DFT results

Co2 Fe1 La1 [R-3m, rhombohedral]
functional: hybrid DFT (HSE06)
remark: without LO-TO splitting
ω_max(Γ): 235 cm-1

Al4 Cu1 Ir5 [P4/mmm, tetragonal]
functional: N12
ΔEf: -0.8 eV per atom

O2 Si1 [Pbca, orthorhombic]
functional: hybrid DFT (HSE06)
theoretical direct gap Eg,dir: 8.018 eV
measured: O2 Si1 (P42/mnm): optical gap 8.75 eV (single crystal, 290 K, optical absorption threshold)

Ni2 Sn1 [Fd-3m, cubic]
functional: BEEF-vdW
frequency of the lowest Γ-point optical mode (negative values denote imaginary frequencies): -63.09 cm-1

Ag1 Cl4 K3 [Cmmm, orthorhombic], lattice fixed to that of K3NaCl4
functional: hybrid DFT (HSE06)
theoretical direct gap Eg,dir: 4.635 eV

Ag1 Hg2 In1 S3 Se1 [Cm, monoclinic]
functional: hybrid DFT (HSE06)
volume per atom: 26 Å³/atom

Li1 S2 Y1 [P-3m1, trigonal]
functional: PET-OMAD-S (machine-learned potential)
remark: without LO-TO splitting
ω_max(Γ): 377 cm-1

Ti3Au2Ga [P4/mmm]
functional: hybrid DFT (HSE06)
theoretical band-gap energy: 0.0 eV

Zr2CuAl [I4/mmm]
functional: SCAN
theoretical band-gap energy: 0.0 eV

Al1 Cl6 Cs2 Li1 [Fm-3m, cubic], under 0.5 GPa pressure
functional: WC
theoretical band-gap energy: 3.8 eV

Al2 O1 S5 Si2 [Cm, monoclinic]
functional: hybrid DFT (HSE06)
maximum zone-centre phonon frequency ω_max of the modelled cell: 756.5 cm-1
mixing energy relative to AlSiO3 and AlSiS3 in the P-31m structure: 74.16 meV per atom

chalcopyrite LiInTe2 [I-42d], +2.4% biaxial strain in the (110) plane
functional: DFT (r2SCAN)
(110) out-of-plane strain: -1.820 %

Al2 Ir1 Ru3 Ti2 [I-4m2, tetragonal]
functional: vdW-DF3-opt1
ΔEf: -0.9 eV per atom

Hg4Se3Te [P3m1]
functional: DFT (PBEsol)
frequency of the lowest Γ-point optical mode (negative values denote imaginary frequencies): 16.89 cm-1
direction-averaged lattice contribution to the thermal conductivity at 300 K: 0.669 W m⁻¹ K⁻¹
lattice contribution to the thermal conductivity normal to the c axis at 300 K: 0.639 W m⁻¹ K⁻¹
c-axis κ_lat at 300 K: 0.730 W m⁻¹ K⁻¹
average lattice thermal conductivity of the isotopically pure crystal at 300 K: 0.670 W m⁻¹ K⁻¹

Co1 Ni1 Zr2 [P21/m, monoclinic], under biaxial strain of +1% in the (001) plane
functional: DFT-LDA
density of states within about 0.2 eV of the Fermi energy: 0.787 states/eV per atom
energy difference ΔE with respect to the unstrained lattice: 1.655 meV per atom
mean in-plane stress (negative in compression): 1.702 GPa

tetragonal TaNi3, (100) biaxial strain, ε∥ = +2.4%, ε⊥ = 0
functional: hybrid DFT (HSE06)
frequency of the lowest Γ-point optical mode (negative values denote imaginary frequencies): 145.5 cm-1